- tetragonal Sc5Te4(110) (I4/m): RPBE (remark: on (110), next to Sc) dissociation barrier of adsorbed CO2 (RPBE) 1.06 eV
- cubic ScHf3N(111) (Pm-3m): r2SCAN vacuum work function 4.15 eV
- trigonal InGeSe3 (P-31m): HSE06 calculated minimum direct band gap 1.82 eV, calculated band gap with SOC 1.50 eV
- monoclinic CaAlSiO4F (C2/c), start: r²SCAN: G0W0 from r²SCAN smallest direct energy gap from single-shot GW with r²SCAN orbitals and eigenvalues 8.85 eV, minimum direct gap minus fundamental gap from G0W0 on top of r2SCAN 0.00 eV
- monoclinic Sc2GaTe (C2/m): r2SCAN atomic volume 24.2 Å3/atom
- double perovskite Sr2CaMoO6: HSE06 atomic volume 13.7 Å3/atom [measured: volume = 13.79 Å³/atom (diffraction)]
- tetragonal ErCuAs2 (P4/nmm): r2SCAN E_f -0.92 eV atom⁻¹
- cubic TiNb2Mo (F-43m): r2SCAN rigidity modulus 28 GPa, Young's modulus E 81 GPa
- monoclinic ScSe2 (C2/m), interstitial zinc: a hydrogen-like model (on r²SCAN's band mass) (remark: a hydrogen-like estimate) deepest defect level measured from the nearest band edge 0.09 eV
- tetragonal Fe2Co5Si (P4/mmm): r2SCAN magnetic moment 1.80 Bohr magnetons per atom
- cubic MnIr7 (Fm-3m): r²SCAN+rVV10 average vacancy-set energy 1.94 eV
- triclinic Sr24GaIr7O48 (P-1): r2SCAN (remark: the magnetic order is undecided) highest magnetic moment on any atom 1.12 Bohr magnetons, saturation magnetization 0.08 T, spin polarization ratio at the Fermi energy (absolute value) 51 %, E(lowest non-FM order) − E(FM) -7 meV per magnetic atom
- orthorhombic ordered BiTe0.5Se2.5 (Cmcm): r²SCAN+rVV10 E_f -0.14 eV atom⁻¹
- monoclinic Ag2HgSe2 (P2_1/c): optB86b-vdW E_f -0.08 eV atom⁻¹
- orthorhombic AgMoO2(AsO4) (P2_12_12_1), (001) surface: r2SCAN surface energy σ 0.48 J/m2
- cubic Ni7Pt(110) (Fm-3m): r2SCAN surface energy σ 2.37 J/m2
- orthorhombic Ho3AlC3(101) (Pmma): r²SCAN+rVV10 surface energy σ 1.55 J/m2
- Heusler CuAuZn2 (Fm-3m), compare: structure: LDA against the same structure relaxed again LDA energy relative to the lower-energy structure reported for its trial 22 meV per atom
- orthorhombic YSc2O4 (Cmcm): r²SCAN+rVV10 E_f -3.72 eV atom⁻¹
- monoclinic Sc5O2 (C2/c): r2SCAN E_f -1.79 eV atom⁻¹
- triclinic Zr7GeMo4O16(PO4)8 (P1): HSE06 magnetic moment 0.00 Bohr magnetons per atom
- orthorhombic Sc3BO6 (Pnma): HSE06+D3 atomic volume 10.6 Å3/atom
- monoclinic AgZnInSe3 (Cm): HSE06 calculated minimum direct band gap 0.92 eV
- CaBe2Ge2 (P4/nmm): r2SCAN bulk modulus K 80 GPa